Computed values

cubic Cu1 Ir1 Mg1 Sc1 in F-43m / vdW-DF / volume 16.7 Å³/atom
tetragonal Al1 Sb3 W2 in P-4m2 / DFT (PBEsol) / volume 19.3 Å³/atom
orthorhombic Cu3 Si1 in Pmmm / DFT (PBEsol) / volume 11.7 Å³/atom
tetragonal Pd2 Ti1 in I4/mmm, uniaxial [100] strain of +3% / EAM (force field) / volume 16.3 Å³/atom
monoclinic Ge3 Mo1 Si1 Ti1 in C2, under biaxial strain of -1.5% in the (010) plane / r2SCAN meta-GGA / volume 14.8 Å³/atom
orthorhombic Hg1 Se2 Zn1 in Pmc21 / DFT-LDA / volume 24.5 Å³/atom
monoclinic In2 N5 Sc2 Y1 in Cm / PET-OMAD-S+D3(BJ) (machine-learned potential) / volume 12.1 Å³/atom
rhombohedral Al1 In1 Mg1 O4 in R3m, uniaxial [0001] strain of +1% / DFT (PBEsol) / volume 11.2 Å³/atom
zircon-type TiSiO4 / HSEsol / volume 9.4 Å³/atom
orthorhombic B1 Ga2 N2 P1 in Imm2, uniaxial [001] strain of -1% / r2SCAN meta-GGA / volume 11.6 Å³/atom
monoclinic Hf1 In2 Pt2 in C2/m / DFT (PBEsol) / volume 19.8 Å³/atom
wurtzite InSb, uniaxial [0001] strain of -0.75% / DFT-LDA / volume 33.6 Å³/atom; vs expt.: unstrained InSb (F-43m): volume 34.12 Å³/atom (diffraction)